Computed values

We ran HISS on trigonal Ag₂TiN₂ in #164 and found that its atomic volume is 12.4 Å³/atom.
We ran MS-B86bl on tetragonal LuSF in #129 and found that its atomic volume is 15.5 Å³/atom. In experiments on LuSF (R-3m), the volume is 18.72 Å³/atom (diffraction).
We ran PBEsol on monoclinic ordered Cd₀.₄Hg₀.₆S₀.₄Te₀.₆ in #8 and found that its atomic volume is 30.4 Å³/atom.
When monoclinic Ta₄W₃Ru in #12 is calculated with r2SCAN, the atomic volume is 16.6 Å³/atom.